Compound & Space group & experimental value & Theory & Remark & Formation energy [eV/atom] \\
\hline
LiCuInAlTe4 & No. 82 & - & r2SCAN+SOC & - & -0.6 \\
gamma′-TiNi3 & - & TiNi3 (P63/mmc): formation enthalpy = -169 kJ/mol (by direct synthesis calorimetry) & GAM & - & -0.4 \\
Y6Co4NiPd intermetallic & No. 139 & - & mBEEF & doubtful: it includes the strain energy of another functional's geometry & -0.4 \\
CsLiO (cesium lithium oxide) & No. 129 & - & TPSS & doubtful: it relaxed to a cell whose proportions differ from the given one's by over 8% & -1.4 \\
TaGe & P-6m2 & - & MACE-MPA-0 (machine-learned potential) & - & -0.2 \\
Ba2SrV2O8 (barium strontium vanadium oxide) & No. 166 & - & HSE & - & -3.0 \\
InGaS2 & P3m1 & - & DFT-LDA & - & -0.6 \\
ordered SrMnSn0.25Ge0.75 & No. 107 & - & PET-OMat-S (machine-learned potential) & not the ground state & -0.3 \\
ScPt6In & P4/mmm & - & WC & doubtful: it includes the strain energy of another functional's geometry & -0.7 \\
MgTi2Ir3 & P4/mmm & - & GGA-PBEsol & - & -0.8 \\
MgScIrCu intermetallic & No. 216 & - & vdW-DF & - & -0.6 \\
TaSnSSe3 & P3m1 & - & r2SCAN+rVV10 & - & -0.6 \\
LiH4WNS4 & No. 82 & - & rVV10 & - & -0.6 \\
HfTiMoPd intermetallic & No. 216 & - & PET-OMat-S (machine-learned potential) & - & -0.4 \\
MgSrPdAg intermetallic & No. 160 & - & TM & doubtful: it includes the strain energy of another functional's geometry & -0.3 \\
Y2ZnAl intermetallic & No. 123 & - & GGA-PBEsol & - & -0.4 \\
TaInO2 & R-3m & - & HSE & - & -1.6 \\
Rb5KSOTe & No. 99 & - & mBEEF & - & -1.1 \\
BaCaScNbO6 & No. 216 & - & r²SCAN & - & -3.3 \\
ScPtCu & I4mm & - & PET-OMat-S (machine-learned potential) & - & -0.7 \\
ordered AuAlSe0.5S1.5 & No. 8 & - & r²SCAN & - & -0.7 \\
Zn2Pd3PtSi4 & C2 & - & GGA-PBEsol & - & -0.4 \\
Na2MgHfTe4 (sodium magnesium hafnium telluride) & No. 10 & - & GGA-PBEsol & - & -0.9 \\
V4GaC2As & P-6m2 & - & LAK & doubtful: it includes the strain energy of another functional's geometry & -0.5 \\
ordered Cs0.5K0.5InCl3 & No. 146 & - & GGA-PBEsol & - & -1.5 \\
ordered Mg0.5Zn0.5Zr0.5Ti0.5N2 & No. 10 & - & r²SCAN & - & -1.3 \\
Mo2Ru3Ag3 intermetallic & No. 38 & - & BLYP & doubtful: it includes the strain energy of another functional's geometry & 0.4 \\
CeOsSi3 (cerium osmium silicide) & No. 107 & - & MACE-MPA-0 (machine-learned potential) & - & -0.7 \\
NaScSe2 (sodium scandium selenide) & No. 164 & - & PET-OMat-S (machine-learned potential) & - & -1.6 \\
ordered CuSn0.5Si0.5P2 & No. 82 & - & BEEF-vdW & - & -0.1 \\
ordered AlP0.6As0.2Sb0.2 & No. 160 & - & DFT-LDA & doubtful: it includes the strain energy of another functional's geometry & -0.4 \\
Y2RhSi & Amm2 & - & MACE-MPA-0 (machine-learned potential) & - & -0.9 \\